Simulation summary

With DFT-r2SCAN, we obtain for monoclinic V$_5$ScGe$_5$ (No. 12) a saturation magnetic polarisation J$_s$ of 0.059 T and a degree of spin polarisation at the Fermi energy of 3 %.
With r²SCAN+U, we obtain for triclinic Ti$_5$Li$_4$Na$_5$O$_{14}$ (No. 1) a saturation magnetic polarisation J$_s$ of 0.041 T.
With r²SCAN+U, we obtain for triclinic CrMn$_2$CuO$_6$ (No. 1) a saturation magnetic polarisation J$_s$ of 1.06 T and a degree of spin polarisation at the Fermi energy of 100 %.
Calculations on Cr(SO4)2 (P1) with r²SCAN+U yield a saturation magnetic polarisation J$_s$ of 0.17 T.
Calculations on tetragonal NiCo$_2$Si (No. 119) with DFT-r2SCAN yield a saturation magnetic polarisation J$_s$ of 0.75 T and a degree of spin polarisation at the Fermi energy of -35 %.
Calculations on Fe2Ni3Rh3 (Pmmm) with DFT-r2SCAN yield a saturation magnetic polarisation J$_s$ of 1.28 T and a degree of spin polarisation at the Fermi energy of -32 %.
With r²SCAN+rVV10, we obtain for rhombohedral PaHSI (No. 160) a saturation magnetic polarisation J$_s$ of 0.12 T and a degree of spin polarisation at the Fermi energy of 100 %.
With DFT-r2SCAN, we obtain for tetragonal CoMnCaP$_2$ (No. 119) a saturation magnetic polarisation J$_s$ of 0.27 T and a degree of spin polarisation at the Fermi energy of 26 %.
Calculations on UV2Se6 (C2/m) with r²SCAN+rVV10 yield a saturation magnetic polarisation J$_s$ of 0.21 T and a degree of spin polarisation at the Fermi energy of 99 %.
With DFT-r2SCAN, we obtain for monoclinic VNpKO$_6$ (No. 5) a saturation magnetic polarisation J$_s$ of 0.074 T.
Calculations on tetragonal Au$_5$Zr$_4$Mg (No. 123) with DFT-r2SCAN yield a saturation magnetic polarisation J$_s$ of 0.002 T and a degree of spin polarisation at the Fermi energy of -1 %.
Calculations on trigonal PuMgTlCl$_6$ (No. 163) with r²SCAN+U yield a saturation magnetic polarisation J$_s$ of 0.21 T.
Calculations on Y6SnSb2 (P-62m) with r²SCAN+rVV10 yield a saturation magnetic polarisation J$_s$ of 0.20 T and a degree of spin polarisation at the Fermi energy of -34 %.
Calculations on ZrTaC (P3m1) with DFT-r2SCAN yield a saturation magnetic polarisation J$_s$ of 0.15 T and a degree of spin polarisation at the Fermi energy of -43 %.
Calculations on monoclinic IrAg$_2$O$_4$ (No. 12) with DFT-r2SCAN yield a saturation magnetic polarisation J$_s$ of 0.11 T and a degree of spin polarisation at the Fermi energy of 57 %.
Calculations on double perovskite lanthanum nickel manganese oxide (No. 14) with r²SCAN+U yield a saturation magnetic polarisation J$_s$ of 0.50 T. As measured, it has a saturation moment per atom of 0.439 μB (polycrystal, 5 K, magnetization up to 5 T).
With DFT-r2SCAN, we obtain for orthorhombic Pu$_2$FeBaN$_4$ (No. 63) a saturation magnetic polarisation J$_s$ of 0.37 T and a degree of spin polarisation at the Fermi energy of 100 %.
With DFT-r2SCAN, we obtain for Ti3WAl (C2/m) a saturation magnetic polarisation J$_s$ of 0.15 T and a degree of spin polarisation at the Fermi energy of 14 %.
With r²SCAN+rVV10, we obtain for triclinic PaPbLi$_2$Cl$_8$ (No. 2) a saturation magnetic polarisation J$_s$ of 0.035 T.
Calculations on monoclinic PuY$_2$CaN$_4$ (No. 10) with DFT-r2SCAN yield a saturation magnetic polarisation J$_s$ of 0.39 T.
With r²SCAN+U, we obtain for triclinic Mo$_2$V$_4$O$_{13}$ (No. 1) a saturation magnetic polarisation J$_s$ of 0.30 T.
Calculations on trigonal Rb$_2$O$_2$Br$_2$ (No. 164) with r²SCAN+rVV10 yield a saturation magnetic polarisation J$_s$ of 0.12 T.
Calculations on monoclinic Cu$_3$RbF$_6$ (No. 5) with DFT-r2SCAN yield a saturation magnetic polarisation J$_s$ of 0.16 T and a degree of spin polarisation at the Fermi energy of -100 %.
Calculations on monoclinic MnMgLi$_4$O$_6$ (No. 5) with r²SCAN+U yield a saturation magnetic polarisation J$_s$ of 0.11 T and a degree of spin polarisation at the Fermi energy of 100 %.